DFT results

Calculations on ZrReS$_4$ (P$\bar{6}$m2, #187) with GGA-PBE (remark: doubtful: it includes the strain energy of another functional's geometry) yield a ΔE$_f$ of -0.80 eV/atom.

With GGA-PBEsol, we obtain for HfZrO$_4$ (P$\bar{4}$m2, #115) (-1.6% uniaxial strain along [110]) a mean ε$_{trans}$ of 0.355 %.

Calculations on Si$_2$N$_2$O (Cmc2$_1$, #36) with GGA-PBEsol yield an electron effective mass m* of 0.45 mₑ.

With HSE06@PBE, we obtain for SiGeN$_2$O (Cc, #9) (+2% uniaxial strain along [100], other dimensions held) a computed direct band gap of 4.943 eV.

Calculations on YZn$_3$ (Fm$\bar{3}$m, #225) (at 3 GPa) with rSCAN yield a density of electronic states g(E) within roughly 0.2 eV on either side of the Fermi level of 0.249 states/eV per atom and an average v$_F$ of 9.833 10⁵ m/s.

With GGA-PBE, we obtain for Mo$_2$C (Pbcn, #60) (at 5 GPa) a cell volume per atom of 12.4 A^3/atom.

With MACE-MPA-0 (machine-learned potential), we obtain for Sn$_2$GeSi (Pmm2, #25) a compression modulus of 51 GPa.

Calculations on WO$_2$ (P2$_1$/c, #14) with GGA-PBE yield a cell volume per atom of 10.3 A^3/atom. As measured, it has a volume of 11.09 Å³/atom (diffraction).

With GGA-PBE, we obtain for HfTiSe$_4$ (P$\bar{4}$m2, #115) a cell volume per atom of 22.8 A^3/atom.

Calculations on MnNBr (P$\bar{6}$m2, #187) with HSE (remark: not the ground state) yield a computed band gap E$_g$ of 1.92 eV.

Calculations on RuCo$_2$Si$_6$ (P$\bar{3}$m1, #164) with PET-OMat-S (machine-learned potential) yield a ΔE$_f$ of -0.38 eV/atom.

Calculations on half-Heusler NbFeSb (+2.25% shear strain between [001] and [110]) with B3LYP yield a computed band gap E$_g$ of 1.60 eV. Measurements on unstrained NbFeSb (F-43m) find a band gap of 0.41 eV (room-temperature FTIR reflectance).

Calculations on GaBNAs (R3m, #160) with PET-MAD-S 1.6 (machine-learned potential) yield a cell volume per atom of 12.7 A^3/atom.

Calculations on Fe$_4$Co$_5$Ni (P4/mmm, #123) (+3% uniaxial strain along [100], other dimensions held) with r²SCAN yield an average nearest-neighbor distance of 2.456 Å, a shortest Co–neighbor distance in the first coordination shell of 2.439 Å and a maximum distance from Co to its first-shell neighbors of 2.913 Å.

With HSE, we obtain for FeGa$_2$Te$_4$ (P$\bar{4}$2m, #111) a largest local magnetic moment (spin contribution) of 3.469 Bohr magnetons.

Calculations on Hf$_2$Ti$_2$CN$_3$ (R3m, #160) (-1% biaxial strain in the (0001) plane) with PET-OMat-S (machine-learned potential) yield a cell volume per atom of 10.8 A^3/atom.

Calculations on SnSiS$_4$ (P2, #3) with GGA-PBE yield a computed band gap E$_g$ of 1.54 eV.

With LDA, we obtain for MnNiP$_2$S$_6$ (C2, #5) (-1.2% biaxial strain in the (001) plane) a largest local magnetic moment (spin contribution) of 3.839 Bohr magnetons, an energy difference ΔE with respect to the unstrained lattice of 2.901 meV/atom and an average in-plane normal stress (+ tensile, − compressive) of -2.273 GPa.

With GGA-PBEsol, we obtain for In3N2As (Imm2) (+1% biaxial strain in the (001) plane) a cell parameter a of 3.771 Å, a lattice constant b of 11.48 Å, a cell parameter along the c axis of 5.278 Å, a D$_{calc}$ of 6.503 g/cm3, an average nearest-neighbor distance of 2.243 Å and a shortest As–neighbor distance in the first coordination shell of 2.580 Å.

With AM05, we obtain for MnFeO2 (I41/amd) a net spin moment of 2.15 μB per atom.

Calculations on ZrTa$_3$AlC$_5$ (R3m, #160) (-0.75% uniaxial strain along [0001]) with LDA yield a cell parameter a of 3.142 Å, a cell parameter along the c axis of 38.04 Å, a D$_{calc}$ of 11.04 g/cm3, an average nearest-neighbor distance of 2.201 Å, a shortest Ta–neighbor distance in the first coordination shell of 2.192 Å and a maximum distance from Ta to its first-shell neighbors of 2.214 Å.

With GGA-PBEsol, we obtain for shcherbinaite (V$_2$O$_5$) a computed band gap E$_g$ of 1.66 eV. As measured, it has an optical gap of 2.47 eV (orthorhombic alpha-V2O5, powder, UV-Vis absorption).

Calculations on rutile SnO$_2$ (P4$_2$/mnm, #136) (-2% biaxial strain in the (110) plane) with SevenNet-0 (machine-learned potential) yield a cell volume per atom of 12.2 A^3/atom. In experiments on unstrained SnO2 (P42/mnm), the volume is 11.97 Å³/atom (diffraction).

Calculations on hexagonal close-packed Pd with GFN1-xTB (tight binding) (remark: without LO-TO splitting) yield a highest optical phonon frequency at Γ of 183 cm⁻¹.

Calculations on Mn$_5$ZnO$_8$ (F$\bar{4}$3m, #216) with GGA-PBEsol yield a ΔE$_f$ of -1.63 eV/atom.

With PW91, we obtain for AlBN$_2$ (P3m1, #156) (-3.6% biaxial strain in the (0001) plane, other dimensions held) an average high-frequency dielectric constant of 4.865.

With r²SCAN, we obtain for Cu$_3$PTe$_4$ (I$\bar{4}$2m, #121) a cell volume per atom of 25.6 A^3/atom.

With LDA, we obtain for D03-ordered Fe$_3$Al a cell volume per atom of 10.8 A^3/atom.

With PBE+D3(BJ), we obtain for HfPI (P3m1, #156) an elastic tensor component C$_{33}$ of 48.10 GPa, an elastic tensor component C$_{44}$ of 14.55 GPa and a Hill-averaged Poisson ratio of 0.202.

Calculations on PtPdCo$_2$ (Pmmm, #47) with EAM (force field) yield a compression modulus of 222 GPa.

Calculations on SnReS$_4$ (P3m1, #156) (at 1 GPa) with rev-vdW-DF2 yield a density of electronic states g(E) within roughly 0.2 eV on either side of the Fermi level of 0.437 states/eV per atom, a spin polarization P close to the Fermi level of 72.18 % and a largest local magnetic moment (spin contribution) of 0.766 Bohr magnetons.

With GGA-PBEsol, we obtain for zincblende TaN a cell volume per atom of 13.1 A^3/atom. When TaN (P6/mmm) is measured, the volume is 11.31 Å³/atom (diffraction).